Computed values

At the r²SCAN+rVV10 level, monoclinic Ba₅YO₆ (barium yttrium oxide) [C2/m, monoclinic] shows a volume of 19.3 Å³ per atom. According to linear response in r²SCAN, rhombohedral Sc₂GeS [R3̄m, rhombohedral] has an electron-phonon coupling λ of 0.17. At the r²SCAN level, orthorhombic Ca₂La intermetallic [Cmcm, orthorhombic] shows a density of 2.94 g/cm³, an energy above competing phases of 16 meV/atom, a cohesive energy of 2.68 eV/atom and a states at Fermi level of 0.78 per eV per atom. At the r²SCAN level, monoclinic YMg₉Ag₃ intermetallic [C2/m, monoclinic] shows a phonon-limited resistivity at 300 K of 16.4 μΩ cm. At the r²SCAN+U level, RaCu2O3 [Cmmm] shows a density of 7.00 g/cm³ and an energy above competing phases of 14 meV/atom. According to r²SCAN, hexagonal BaTiSi₃O₉ [P6̄c2, hexagonal] has a bulk modulus of 120 GPa. Experiment gives BaTiSi3O9 (P-6c2) a bulk modulus of 117.9 GPa (benitoite, low-pressure hexagonal, single crystal, single-crystal X-ray diffraction compression). According to HSE06, SrGa2Br6 [R3] has a theoretical least direct gap of 4.22 eV. At the r²SCAN, from the optical spectrum level, hexagonal Sr₂Ga₃Sn intermetallic [P6/mmm, hexagonal] shows a plasma energy of the free electrons of 2.80 eV. According to HSE06, orthorhombic K₂ZnH₄ (potassium zinc hydride) [Pnma, orthorhombic] has a theoretical least direct gap of 5.31 eV. At the HSE06 with spin-orbit coupling where it matters, averaged at 300 K level, GeIBr [P-3m1] shows a mean hole mass in HSE06 of 2.00 mₑ. According to r²SCAN, Y8P4S3 [C2/m] has a density of 4.43 g/cm³, an energy above competing phases of 18 meV/atom, a cohesive energy of 5.65 eV/atom and a states at Fermi level of 0.43 per eV per atom. At the GGA-PBEsol level, a (211)-oriented surface of L21 ErCu₂In shows a work function of 3.80 eV.